compound	space group	system	functional	total magnetic moment per atom [μB/atom]	measured
CsRbFe4As4	Cmmm	-1.2% biaxial strain in the (100) plane	DFT-PBE	0.33	-
NbO4Ti	I-4m2	-	RPBE	0.10	-
Pd3V	I4/mmm	lattice parameters set to MnPd3 values	DFT-PBE	0.26	-
GeMn3	Pm-3n	+2% uniaxial strain parallel to [001]	RPBE	0.64	unstrained GeMn3 (D0_22, I4/mmm): saturation moment per atom = 0.23 μB (298 K, composition Mn3.4Ge)
nickel monosilicide	Cmmm	lattice parameters set to TiSi values	DFT-PBE	0.00	-
Fe2Pt3	I4/mmm	on the lattice of Fe2Ni3	DFT-PBE	1.05	-
CoNiSi2	Pmm2	-1.5% uniaxial strain along [001]	WC	0.07	-
MnNbSn2	P2_1	-	DFT-PBE	0.67	-
B6CoFe5	Amm2	+1.2% biaxial strain parallel to (100)	WC	0.60	-
CrHfO6Sr2	Fm-3m	-	DFT (LDA)	0.20	-
SSeV	-	2D slab, isotropic in-plane strain of +0.5%	PW91	0.33	-
Mo4Mn6Fe7C5	Cm	-	DFT-PBE	0.04	-
RuCr2O6	P42/mnm	-	PBE+U	0.00	-
AgBiNi2O4	C2/m	-	PBE+U	0.25	-
GaMnNi2	Fm-3m	-	DFT-PBEsol	0.99	saturation moment per atom = 1.05 μB
L10 FePd	P4/mmm	spins alternating (110) planes	DFT-PBEsol	0.00	Fe0.5Pd0.5 (alloy, Fm-3m): saturation moment per atom = 1.604 μB
CrTiCN	Cm	-0.75% biaxial strain in the (001) plane	DFT-PBEsol	0.00	-
S4SnV	P3m1	-	DFT-r2SCAN	0.17	-
Al2F9Fe	P-3m1	+1% biaxial strain parallel to (0001)	DFT (LDA)	0.42	-
iron digermanide	Fmmm	-1% biaxial strain parallel to (110)	DFT-PBEsol	0.00	-
CoF11LiZr2	C2/m	-	PBE+U	0.20	-
HfNbO8Ti2	Cmm2	strained +4.5% in shear between [100] and [001]	WC	0.05	-
Fe3Ga2Mn3	C2/m	under biaxial strain of +2.4% in the (010) plane, other dimensions fixed	optB86b-vdW	1.32	-
FePt2	P-3m1	lattice parameters set to FeCo2 values	rVV10	0.87	-
trititanium aluminide	Fm-3m	-	DFT-PBE	0.46	-
Ni2O4Zn	Fd-3m	-	DFT (LDA)	0.27	-
FeO4RbSn	P31c	-	DFT-r2SCAN	0.00	-
CoLa2O4	I4/mmm	-	DFT-PBEsol	0.22	-
CoFe	Pm-3m	-	DFT (LDA)	2.16	net moment = 2.42 μB/atom (at room temperature, by vibrating sample magnetometry, on an annealed powder)
Co8GeSi3	Pm	-3% uniaxial strain parallel to [010]	WC	0.11	-
Mn2SeTe	C222	+2% uniaxial strain parallel to [001]	DFT (LDA)	0.00	-
B4CeIr6Y	P6/mmm	-	DFT-PBE	0.02	-